DFT results

Task: estimate the PBEsol0 result for ordered In0.75Al0.25P0.25As0.75 [P3m1].
Answer: calculated minimum direct band gap 1.508 eV

Task: estimate the DFT-LDA result for ordered CoNiGe0.5Si1.5 [Pm] (cell parameters taken from Pt2Ni2GeSi3).
Answer: average DOS within approximately ±0.2 eV of the Fermi level 0.427 states/eV per atom

Task: estimate the HSE06@PBE result for ordered Sn0.25Ge0.75O2 [Immm] (-1.2% uniaxial strain parallel to [010]).
Answer: calculated energy band gap 3.09 eV

Task: estimate the DFT-LDA result for ScIn2GaO6 (scandium indium gallium oxide) [R3].
Answer: m_h* (harmonic average over directions) 1.931 m_0

Task: estimate the PET-OMat-S+D3(BJ) (machine-learned potential) result for ordered In0.5Al0.5Sb [R3m].
Answer: bulk modulus B_0 45 GPa

Task: estimate the MACE-MPA-0 (machine-learned potential) result for WHfIr2O8 (tungsten hafnium iridium oxide) [Pmmm].
Answer: mean atomic volume 11.9 Å³/atom

Task: estimate the PBE0@PBE result for magnesium silicon nitride [R-3m].
Answer: calculated minimum direct band gap 7.111 eV
As measured, MgSiN2 (Pna21) has a smallest direct gap of 6.35 eV (film, optical transmittance).

Q: What does r²SCAN give for lutetium orthotantalate [Pnc2] (remark: doubtful: it includes the strain energy of another functional's geometry)?
A: The ΔE relative to the P2/c configuration is 34.64 meV atom⁻¹.

Task: estimate the GGA-PBE result for Sr2TiSnO6 (strontium titanium tin oxide) [I4/m] (at 8 GPa).
Answer: lowest zone-center optical phonon frequency (negative if imaginary) -29.30 cm^-1, average high-frequency dielectric constant 4.901, long-wavelength refractive index n_∞ averaged over polarisation directions 2.214 and n_e − n_o 0.020

Task: estimate the r²SCAN result for Zr3Ge2SiN8 [Pm] (remark: doubtful).
Answer: m_h* (harmonic average over directions) 1.465 m_0

Q: What does r²SCAN give for In2AlP2Sb [Imm2] (+1% uniaxial strain parallel to [001])?
A: The mean atomic volume is 26.8 Å³/atom.

Task: estimate the LAK result for Ba3Ti2SnO9 (barium titanium tin oxide) [Amm2] (remark: doubtful: it includes the strain energy of another functional's geometry).
Answer: heat of formation -3.12 eV per atom

Q: What does GGA-PBEsol give for lacunar spinel Mo4AlS8 [F-43m] (-0.75% equibiaxial strain in (001))?
A: The largest local magnetic moment (spin contribution) is 0.077 Bohr magnetons, the strain-induced change in total energy is 1.236 meV atom⁻¹ and the half-trace of the in-plane stress tensor (compression negative) is -1.310 GPa.

Q: What does GGA-PBE give for MnCoNi2 intermetallic [F-43m] (remark: doubtful: it includes the strain energy of another functional's geometry)?
A: The heat of formation is 0.07 eV per atom.

Q: What does DFT-LDA give for monoclinic copper germanium sulphide [Cc] (+1% equibiaxial strain in (001)) (remark: doubtful: the gap is so narrow that the bands may be crossed or inverted)?
A: The calculated minimum direct band gap is 0.076 eV.
In the lab, unstrained Cu2GeS3 (Cc) shows a band gap of 1.59 eV (exciton photoluminescence).

Q: What does r²SCAN give for Pb2SnZrO6 (lead tin zirconium oxide) [P4/mmm]?
A: The electron effective mass m* is 0.29 m_0.

Q: What does rev-vdW-DF2 give for PbSi3C2Ge2 [P3m1]?
A: The heat of formation is 0.21 eV per atom.

Task: estimate the rigid-ion Morse (force field) result for ordered Ba0.8Ca0.2ZrO3 [Cmmm] (-1% uniaxial strain parallel to [001]).
Answer: mean atomic volume 14.5 Å³/atom

Q: What does GGA-PBE give for ordered Mg0.5Cd0.5S [R-3m] (-1.5% equibiaxial strain in (0001))?
A: The electron effective mass m* is 0.29 m_0.

Q: What does GGA-PBEsol give for NaCoZr2F11 [C2/m]?
A: The largest local magnetic moment (spin contribution) is 2.565 Bohr magnetons.

Task: estimate the GGA-PBE result for TiCoSi [P-62m] (remark: doubtful: it includes the strain energy of another functional's geometry).
Answer: heat of formation -0.77 eV per atom

Task: estimate the optB88-vdW result for B2 NiZn (remark: without LO-TO splitting).
Answer: highest-frequency Γ mode without LO–TO splitting 231 cm^-1

Task: estimate the MACE-MPA-0 (machine-learned potential) result for YPbPTe [P4/mmm].
Answer: G_H 25.31 GPa, Young's modulus (Voigt–Reuss–Hill average) 65.70 GPa, elastic constant C11 87.00 GPa, elastic constant C12 50.81 GPa, elastic constant C13 20.78 GPa and elastic constant C33 129.8 GPa

Q: What does GGA-PBE give for NiPd intermetallic [R-3m]?
A: The net magnetic moment μ is 0.52 μ_B/atom.